Computed values

ordered In0.5Ga0.5MoO4 [P-3m1] | PBEsol | bulk modulus: 43 GPa
Sn7Ge3PbSi [P3m1], P = 1.5 GPa | r²SCAN | lowest optical phonon at the zone centre (negative if imaginary): 25.15 cm⁻¹
AgScO2 [P63/mmc] | r²SCAN | calculated band gap: 2.56 eV [lab value: AgScO2 (R-3m): optical gap = 3.8 eV (powder, diffuse reflectance)]
BiInVF6 [P3] | MACE-MPA-0 (machine-learned potential) (remark: doubtful: it relaxed to a cell whose proportions differ from the given one's by over 8%) | bulk modulus: 33 GPa
TaLa2NaO6 [P21/c] | HSE06 | calculated smallest direct gap: 5.906 eV
Pb3Sb2S4Te2 [R-3m] | LDA | shear modulus (Hill average): 29.15 GPa | Young's modulus (Hill average): 72.94 GPa | elastic constant C11: 100.6 GPa | elastic constant C12: 27.65 GPa | elastic constant C13: 32.96 GPa | elastic constant C33: 61.17 GPa
ordered In0.5Al0.5P0.125As0.875 [R3m] | HSE06 | calculated band gap: 1.31 eV
LiCsGeF6 [P312] | HSE06 | lowest optical phonon at the zone centre (negative if imaginary): 47.58 cm⁻¹
Al3CuLa [Fmm2] | HSE06 | density of states within about 0.4 eV of the Fermi level: 0.243 states/eV per atom | highest zone-centre vibration of the computed cell: 331.8 cm⁻¹
Mg2CoZnCu2 [C2/m] | r²SCAN | density of states within about 0.4 eV of the Fermi level: 0.574 states/eV per atom | highest zone-centre vibration of the computed cell: 318.9 cm⁻¹ | energy of mixing from Mg2CoZn3 and Mg2CoCu3 in the R-3m structure: -29.91 meV/atom
Nb3Te4 [P63/m] | HSE06 | density of states within about 0.4 eV of the Fermi level: 0.291 states/eV per atom
Au3Ru [Pm-3m] | HISS+SOC | calculated band gap: 0.00 eV